DFT results

HSEsol gives PdPb2 in I4/mcm a formation energy from the elements of -0.3 eV/atom. HSE06+D3 gives CsAg5Te3 in P42/mnm a calculated band gap of 0.6 eV. r2SCAN+rVV10 predicts that RTA (RbTiO(AsO4)) has a static k value of 20. vdW-DF-cx predicts that Rh2O3 in R-3c has an average volume per atom of 11 Å³ per atom. optB86b-vdW predicts that alpha-Al2O3 has a shear modulus (isotropic average) of 153 GPa, a polycrystalline Young's modulus E of 380 GPa, a ν_iso of 0.237, a C11 of 466 GPa, a C12 of 153 GPa and a C13 of 115 GPa. Experimentally, it has a shear modulus of 163.2 GPa (295 K, Voigt-Reuss-Hill average of measured elastic constants), a Young's modulus of 400 GPa (rhombohedral, ceramic, 293 K), a Poisson's ratio of 0.22 (α (corundum), 293 K), a C11 of 497.2 GPa (trigonal (rhombohedral), single crystal), a C12 of 163.97 GPa (trigonal, single crystal, 300 K) and a C13 of 116 GPa (trigonal (rhombohedral), single crystal). rVV10 predicts that C15 Laves phase CeIr2 has a m_spin(Ce) of 0.00 Bohr magnetons. B3LYP gives Rb3Sb2Br9 in P-3m1 (using the r2SCAN-rVV10 relaxed structure) a calculated direct band gap of 2.80 eV. In experiments on it, the optical gap is 2.48 eV. HSEsol gives fergusonite SmNbO4 (remark: 4f levels left out) a calculated direct band gap of 5.37 eV. Experiment gives it a band gap of 4.95 eV (monoclinic fergusonite, powder, UV-vis diffuse reflectance). PBE+D3 gives Y2C electride a calculated band gap of 0.0 eV. When it is measured, the band gap is 0 eV (metallic, no gap). optB86b-vdW predicts that half-Heusler ErPdBi has an average volume per atom of 24 Å³ per atom. PBE0 gives gamma-CuI in F-43m a calculated direct band gap of 3.27 eV. In experiments on it, the band gap is 3.0 eV (approximate). HSE06+D3 predicts that PbVO3Cl in Pnma has a unit-cell edge length a of 10.025 Å, a cell length b of 5.212 Å and a cell parameter along the c axis of 7.143 Å. Experimentally, it has a = 10.03, b = 5.273, c = 7.173 Å (295 K, powder X-ray diffraction, on the paper's own axes). PBE predicts that K2S in Fm-3m has an average volume per atom of 35 Å³ per atom. As measured, K2S (Fm-3m) has a volume of 33.65 Å³/atom (diffraction). r2SCAN predicts that Tl2S in R3 has a formation energy from the elements of -0.4 eV/atom. When Tl2S (anti-CdI2 type) is measured, the formation enthalpy is -97 kJ/mol. PBE0 predicts that Mn5Si3O12 in Ia-3d has a formation energy from the elements of -2.4 eV/atom. PBE0 predicts that hexagonal Mn3Ge in P63/mmc has a total magnetic moment per atom of 1.1 μB/atom. In experiments on Mn3Ge (D0_22, I4/mmm), the saturation moment per atom is 0.23 μB (298 K, composition Mn3.4Ge).